Simulation summary

When Pd₆ZnIn in P4/mmm is calculated with r2SCAN meta-GGA, the compression modulus is 166 GPa.
When CrNbO₄ in I4₁md is calculated with r2SCAN+U, the compression modulus is 223 GPa. As measured, CrNbO4 (alloy, P42/mnm) has a bulk modulus of 180 GPa.
When Zr₂Rh₄Pt₂B in I4/mmm is calculated with r2SCAN meta-GGA, the compression modulus is 239 GPa.
We ran r2SCAN meta-GGA on Ni₅Ir₂Zn in Fmm2 and found that its compression modulus is 229 GPa.
We ran r2SCAN+U on CaCoF₅ in C2/m and found that its compression modulus is 46 GPa.
We ran r2SCAN+rVV10 on GeIrS₄ in C2/m and found that its compression modulus is 53 GPa.
We ran r2SCAN meta-GGA on Pd₄Al₃Ge in R3 and found that its compression modulus is 161 GPa.
We ran r2SCAN meta-GGA on Ca₃Mg₂Ni₁₃ in R-3m and found that its compression modulus is 121 GPa.
When C22H15Cl2O6P in P1 is calculated with r2SCAN+rVV10, the compression modulus is 12 GPa.
We ran r2SCAN meta-GGA on Mo₃Mn₃B₈ in Pmm2 and found that its compression modulus is 266 GPa.
When MgCd₂Se₂S in Cmc2₁ is calculated with r2SCAN+rVV10, the compression modulus is 56 GPa.
We ran r2SCAN meta-GGA on Mg₆IrBi₂ in P-62m and found that its compression modulus is 49 GPa.
We ran r2SCAN meta-GGA on PtZnSn in F-43m and found that its compression modulus is 122 GPa.
We ran r2SCAN meta-GGA on Cu₃VTeS₃ in R3m and found that its compression modulus is 45 GPa.
When AgTe₃ in Im-3m is calculated with r2SCAN+rVV10, the compression modulus is 60 GPa.
When HfTaNb₄ in C2/m is calculated with r2SCAN meta-GGA, the compression modulus is 160 GPa.
We ran r2SCAN meta-GGA on Pr₂ZrS₅ in Pnma and found that its compression modulus is 82 GPa.
When GaTi2V2S8 in Imm2 is calculated with r2SCAN meta-GGA, the compression modulus is 71 GPa.
When BaMg₅In₂ in Immm is calculated with r2SCAN meta-GGA, the compression modulus is 36 GPa.
We ran r2SCAN meta-GGA on Ti₂Pd₂GaBi in I-42d and found that its compression modulus is 123 GPa.
We ran r2SCAN+rVV10 on Sn₅TeSe₄ in C2/m and found that its compression modulus is 53 GPa.
When α-Cs₃Sb₂Cl₉ in P-3m1 is calculated with r2SCAN+rVV10, the compression modulus is 16 GPa.
We ran r2SCAN meta-GGA on SrYIrO₆ in P-31c and found that its compression modulus is 84 GPa.
When C₇H₁₃N₃O₃ in P2₁ is calculated with r2SCAN+rVV10, the compression modulus is 15 GPa.